Experimentally, unstrained ZnO (P63mc) has a volume of 11.90 Å³/atom (298 K, diffraction). mBEEF gives B3 zinc oxide (-2.4% uniaxial deformation along [110]) a cell volume per atom of 12.1 Å3/atom. Measurements on TiAg (P4/mmm) find a volume of 17.17 Å³/atom (diffraction). PET-OMAD-S (machine-learned potential) predicts that TiAg [P4/mmm] has a cell volume per atom of 16.2 Å3/atom. DFT-r2SCAN gives InAl₃N₄ [P3m1] a cell volume per atom of 11.6 Å3/atom. r2SCAN+D3(BJ) predicts that MoCl₆ [P-31m] (P = 0.5 GPa) has a cell volume per atom of 24.0 Å3/atom. DFT-HSE06 predicts that NaFeS3 [R-3] has a cell volume per atom of 19.0 Å3/atom. DFT-PBEsol predicts that Hf2N2S [P-3m1] has a cell volume per atom of 13.9 Å3/atom. HSE06+D3(BJ) gives PtNO₂F₆ [Cmmm] (remark: doubtful: it relaxed to a cell whose proportions differ from the given one's by over 8%) a cell volume per atom of 13.9 Å3/atom. rigid-ion Morse (force field) gives strontium orthogermanate [P2₁/m] a cell volume per atom of 16.8 Å3/atom. r2SCAN+SOC predicts that LaPd₂PtAuAg [Cm] has a cell volume per atom of 18.9 Å3/atom. DFT-r2SCAN gives V2Sn [I4/mmm] a cell volume per atom of 15.7 Å3/atom. DFT (LDA) predicts that Ga₂InN₂Sb [Cm] has a cell volume per atom of 16.8 Å3/atom. mBEEF gives AgBiO₂ [C2/m] a cell volume per atom of 19.1 Å3/atom.